Simulation summary

SCAN gives a neutral tin-on-arsenic antisite defect (SnAs) in rock-salt SnAs in Fm$\bar{3}$m (arsenic-rich, 32 atoms/cell) a formation energy of 0.46 eV.
DFT-PBE gives a slab cut parallel to the (100) plane of AlKF$_4$ (~7 Å thick, indexed on the ordered crystal's axes) a calculated band gap of 6.37 eV.
DFT-PBE gives Mo$_3$W$_2$Nb in Cmm2 a frequency of the lowest Γ-point optical mode (negative values denote imaginary frequencies) of 66.55 1/cm.
rev-vdW-DF2 gives a nanosheet of SnTaSe$_4$ in P2/m (1L) an electronic DOS in a window of about ±0.2 eV centered on the Fermi energy of 0.434 states/eV per atom.
DFT-PBE predicts that a fluorite-type LaH$_2$(1 1 0) slab (d$_{slab}$ = 7.9 Å) (remark: doubtful: it includes the strain energy of another functional's geometry) has an E$_{surf}$ of 0.84 J m⁻².
DFT-r2SCAN predicts that a Ru$_2$LaP$_2$(1 0 1) slab in I4/mmm (d$_{slab}$ = 7.6 Å) (remark: doubtful: the cells may differ in a second way, such as a distortion that only some of them made, so their differences needn't come from the stated change) has a work function φ of 4.66 eV.
Experimentally, PbO (P4/nmm) has a smallest direct gap of 2.84 eV (300 K, optical absorption). RPBE gives litharge (PbO) a calculated minimum direct band gap of 2.240 eV.
rSCAN predicts that a GaCuTe$_2$(11$\bar{2}$0) slab in R$\bar{3}$m (d$_{slab}$ = 8.1 Å) has an electronic DOS in a window of about ±0.2 eV centered on the Fermi energy of 0.417 states/eV per atom.
DFT (LDA) gives phosphorus at the selenium position (PSe) in a sheet of FeSe (x_P = 25%) (remark: doubtful) a work function φ of 4.73 eV.
PET-OMat-S (machine-learned potential) predicts that a NiFe$_2$(1 0 0) slab in C2/m (d$_{slab}$ = 12.3 Å) has an E$_{surf}$ of 2.06 J m⁻².
MACE-MPA-0 (machine-learned potential) gives SnRuBa$_2$O$_6$ in Fm$\bar{3}$m an average volume per atom of 14.2 A^3/atom.
Measurements on FeCu2GeS4 (I-42m) find an ordered moment of 3.5 μB (for Fe, give or take 0.3, at 4.2 K, by neutron diffraction, on a powder). HSE03 predicts that briartite (FeCu$_2$GeS$_4$) (remark: not the ground state) has a max. atomic spin moment m$_s$ of 3.363 μ_B.
DFT-PBE gives a SnSi$_2$Ge$_3$(1 0 0) slab in Pmn2$_1$ (H-terminated 8.2 Å slab) an E$_{vac}$ − E$_{VBM}$ of 4.63 eV.
DFT-PBEsol predicts that chlorine at the sulfur position (ClS) in CoSbS in P2$_1$3 (sublattice concentration 1/16) has an energy of substitution of 1.05 eV.
DFT-PBE predicts that gold at a substitutional site (AuRu) in Ru in Fm$\bar{3}$m (sublattice concentration 1/27) has an energy of substitution of 0.58 eV.
r2SCAN+rVV10 gives a nanosheet of WTaSe$_4$ a work function φ of 5.50 eV.